{"compound": "wurtzite InP", "space_group": "P63mc, No. 186", "method": "GGA-PBEsol", "calculated smallest direct gap [eV]": 0.632, "measured": "InP (P63mc): band gap 1.42 eV (nanostructure, 300 K, photoluminescence)"}